Computed values

MgGe₃O₄ (I4mm) | optB88-vdW | average volume per atom 14.9 Å³/atom
CsLuSeTe (R3m) | DFT (r2SCAN) | frequency of the lowest Γ-point optical mode (negative values denote imaginary frequencies) 48.63 cm^-1 | average lattice thermal conductivity at 300 K 1.792 W/mK | κph(300 K) perpendicular to the c axis 2.143 W/mK | lattice thermal conductivity κL along c at 300 K 1.091 W/mK | mean κ_lat of the monoisotopic crystal at T = 300 K 1.804 W/mK
MgSc₃Pt₂ (P4/mmm) | PET-MAD-S 1.6 (machine-learned potential) | elastic constant C44 50.97 GPa | νH 0.313 | polycrystalline P-wave velocity 4.061 km s⁻¹ | transverse sound velocity vt of the polycrystalline aggregate 2.117 km s⁻¹ | Debye temperature from elastic constants 263.1 K
B2 IrAl, ε_biax = +0.75% in the (110) plane | DFT (PBEsol) | average volume per atom 13.5 Å³/atom
rock-salt tin(II) selenide (Fm-3m), +1.2% [110] uniaxial strain | BEEF-vdW | average volume per atom 28.9 Å³/atom; vs measured: unstrained SnSe (Fm-3m): volume = 27.27 Å³/atom (diffraction)
anticotunnite lithia, ε_biax = -1.2% in the (001) plane | r2SCAN+D3(BJ)-ATM | average volume per atom 7.3 Å³/atom; vs measured: unstrained Li2O (Fm-3m): volume = 8.18 Å³/atom (diffraction)
TaNbAsP (Imm2) | r2SCAN-L | formation enthalpy -0.80 eV atom⁻¹
TiSi₂O₆ (C2) | GW (G0W0@HSE06) | calculated energy gap 8.05 eV
CuAuCdGeTe₄ (I-4), with the lattice vectors of CuAuCdSiTe₄ | DFT (r2SCAN) | frequency of the lowest Γ-point optical mode (negative values denote imaginary frequencies) 23.51 cm^-1
AgInSn (Cm) | hybrid DFT (HSE06) (remark: doubtful: it includes the strain energy of another functional's geometry) | formation enthalpy 0.09 eV atom⁻¹
NiAu₅Pd₂ (C222) | DFT (r2SCAN) | formation enthalpy -0.01 eV atom⁻¹
MnCu₂SiS₄ (Pmn2₁) | hybrid DFT (HSE06) | frequency of the lowest Γ-point optical mode (negative values denote imaginary frequencies) 59.89 cm^-1
Al4As3Sb (P3m1) | SG4 | elastic constant C13 36.03 GPa | elastic constant C33 136.3 GPa | elastic constant C44 26.45 GPa | νH 0.288 | Vickers hardness (empirical model) 5.037 GPa | polycrystalline P-wave velocity 5.363 km s⁻¹
In₂GaAlSb₃As (P1), ε_biax = +1% in the (001) plane | PBEsol0 | calculated energy gap 1.45 eV
SrGa3Al (I4mm) | r2SCAN+rVV10+SOC | average volume per atom 21.0 Å³/atom
B2AsN (P-4m2) | MACE-MPA-0+D3(BJ) (machine-learned potential) | average volume per atom 9.5 Å³/atom
ScTe (scandium monotelluride) (P6₃/mmc) | PET-OMat-S (machine-learned potential) | frequency of the lowest Γ-point optical mode (negative values denote imaginary frequencies) 72.00 cm^-1
Ti₂Ag (I4/mmm), +2% [100] uniaxial strain | hybrid DFT (HSE06) | calculated energy gap 0.00 eV
ZrAl₇ (Fm-3m) | hybrid DFT (HSE06) | formation enthalpy -0.19 eV atom⁻¹
Rb₃Br₂Cl (Cmcm) | DFT (r2SCAN) | average electron effective mass 0.40 mₑ
Ni2VSi3 (P-4m2) | DFT (PBEsol) | average volume per atom 13.1 Å³/atom
GeBi4Te7 (P-3m1), +3% shear strain between [1-100] and [0001] | rVV10 | strain energy 2.912 meV/atom | shear stress 0.907 GPa
Ag₂In (Fd-3m) | hybrid DFT (HSE06) | average volume per atom 20.5 Å³/atom
ordered HgSe₀.₆Te₀.₄ (R3m) | mBEEF | formation enthalpy -0.22 eV atom⁻¹
Ba₂AlBiO₆ (Fm-3m) | GW (G0W0@HSE06) | calculated direct band gap 2.043 eV
YPtAu₂ (I4/mmm) | rev-vdW-DF2 (remark: doubtful: it includes the strain energy of another functional's geometry) | formation enthalpy -0.81 eV atom⁻¹
Mg₂SiO₄ (dimagnesium silicate) (P-3m1), -1.2% [1-100] uniaxial strain | DFT (r2SCAN) | a-axis length 5.893 Å | unit-cell parameter c 4.783 Å | theoretical density 3.220 g/cc | mean NN distance 1.764 Å | shortest O–X distance (X in the first shell) 1.615 Å | distance from O to its farthest first-shell neighbor 1.654 Å; vs measured: unstrained Mg2SiO4 (orthorhombic, Pnma): density = 3.21 g/cm³ (298 K)
RuPdP (P4/nmm), with the lattice vectors of CoPdP | r2SCAN+rVV10 | density of states within about 0.2 eV of the Fermi energy 0.657 states/eV per atom
Rb₂PdF₅ (P4/mmm), ε_biax = -2.4% in the (100) plane | DFT (r2SCAN) | frequency of the lowest Γ-point optical mode (negative values denote imaginary frequencies) 64.64 cm^-1
Fe₃Ge (Pm-3n) | DFT (PBEsol) | average volume per atom 11.7 Å³/atom; vs measured: Fe3Ge (P63/mmc): volume = 12.21 Å³/atom (diffraction)
Cu₂HgGeS₂Te₂ (Fmm2) | hybrid DFT (HSE06) (remark: doubtful) | calculated energy gap 0.58 eV
Ga₃Al₂AsN₂P₂ (Cm) | DFT (PBEsol) | formation enthalpy -0.44 eV atom⁻¹